[HSE06] ordered Se3Br1.5Cl0.5 (P1): calculated least direct gap = 1.58 eV
[r²SCAN] B2CaH8 (I4/m): calculated least direct gap = 4.93 eV
[PBEsol] AuTeTl (P213): calculated least direct gap = 0.81 eV
[HSE06] N2SiSr (I-42d): calculated least direct gap = 4.77 eV; vs experimental value: N2SiSr (P21/c): band gap = 4.2 eV (powder, diffuse reflectance)
[HSE06] Ba2AsI (R-3m): calculated least direct gap = 1.91 eV, density = 4.68 g/cm³
[r2SCANh] NaS2Y (R-3m): calculated least direct gap = 4.18 eV, density = 3.23 g/cm³, energy above competing phases = -164 meV/atom
[r2SCAN+U] Ba2Co2O5 (P21): calculated least direct gap = 1.83 eV
[r²SCAN] F6NaNb (R-3): calculated least direct gap = 6.26 eV
[HSEsol] NbS4 (C2/m): calculated least direct gap = 1.52 eV, density = 2.71 g/cm³, energy above competing phases = 29 meV/atom; vs experimental value: NbS4 (amorphous): density = 3.38 g/cm³ (mechanochemically prepared powder, gas pycnometry)
[HSE06] Cl9Lu2Na3 (P1): calculated least direct gap = 6.66 eV
[r2SCAN+U] Cl6CrMn2 (P42/mnm): calculated least direct gap = 1.34 eV
[r²SCAN] MnGeN2 (I-42d): calculated least direct gap = 2.11 eV